DFT results

formula, space group, measured, functional, shear modulus of elasticity [GPa], elastic modulus [GPa], Poisson's ratio ν, ρ_calc [g/cm³], inverse volume compressibility [GPa], universal anisotropy factor A_U
SnCr3N, P-4m2, -, r²SCAN, 45.4, 120, 0.33, 6.92, 116, 0.60
CrScY2S6, P21/c, -, r²SCAN, 44.1, 113, 0.28, 3.85, 84.5, 0.42
Al3Fe4Mo, P4/mmm, -, r²SCAN, 77.5, 196, 0.26, 6.48, 135, 1.7
ReSi2O15P3, P-1, -, r²SCAN, 39.6, 88.9, 0.12, 3.40, 34.8, 1.8
RhHoSi, Pnma, -, r²SCAN, 68.2, 175, 0.29, 9.28, 137, 0.63
LaAuS2, Pc, -, r²SCAN+rVV10, 10.4, 28.5, 0.37, 5.98, 34.4, 2.0
FeVHf, Imma, -, r²SCAN, 77.4, 195, 0.26, 10.3, 133, 0.24
MnIn2Cr2S6, C2/m, -, r²SCAN, 38.5, 97.4, 0.27, 4.50, 68.9, 0.44
In4Pt2Gd5, Pbam, -, r²SCAN, 36.1, 92.9, 0.29, 9.93, 73.1, 0.36
ZrAg3Y3Te8, R-3m, -, r²SCAN+rVV10, 16.1, 43.4, 0.35, 6.26, 47.1, 1.4
InAg2BaSe4, I-42m, -, r²SCAN+rVV10, 18.8, 49.9, 0.33, 6.08, 44.3, 0.61
Ni6FeMn, P4/mmm, -, r²SCAN, 106, 270, 0.28, 8.73, 201, 0.97
Y6Rh5Zn, Immm, -, r²SCAN, 37.8, 101, 0.34, 7.58, 106, 0.01
SnZnSr, P63/mmc, -, r²SCAN, 30.9, 74.9, 0.21, 5.29, 41.4, 0.51
PdCrHf2, P4/mmm, -, r²SCAN, 50.7, 135, 0.33, 12.3, 127, 0.98
CoMnSeO6, C2/c, -, r²SCAN+U, 86.1, 223, 0.29, 5.59, 170, 1.4
NbHfCa2As4, P2/m, -, r²SCAN, 54.4, 134, 0.23, 6.16, 83.4, 0.87
IrRuZrHf, F-43m, -, r²SCAN, 58.8, 160, 0.36, 13.4, 197, 0.44
NiNbZrP, P21/m, -, r²SCAN, 103, 261, 0.27, 7.32, 190, 0.22
Zn2InCr3S8, R-3m, -, r²SCAN, 43.3, 112, 0.29, 4.16, 89.4, 0.31
Sn5Se4S, C2/m, -, r²SCAN+rVV10, 32.7, 82.2, 0.26, 5.95, 56.4, 2.1
SrMoO4 (strontium molybdate), Cmcm, "SrMoO4 (I41/a): shear modulus 33 GPa, Young's modulus 87 GPa, Poisson's ratio 0.278 (298 K, Hill average from single-crystal elastic constants, ultrasonic pulse), density 4.662 g/cm³ (298 K); SrMoO4 (scheelite, I41/a): bulk modulus 71 GPa (powder, 300 K, high-pressure x-ray diffraction)", r²SCAN, 19.1, 50.6, 0.33, 4.14, 48.3, 6.4
FeCr2Se4, C2/m, "density 5.71 g/cm³ (monoclinic, NiAs-related, X-ray)", r²SCAN, 40.4, 100, 0.24, 5.81, 64.3, 0.37
HfRhIrPt, Pmmm, -, r²SCAN, 153, 385, 0.26, 18, 266, 0.30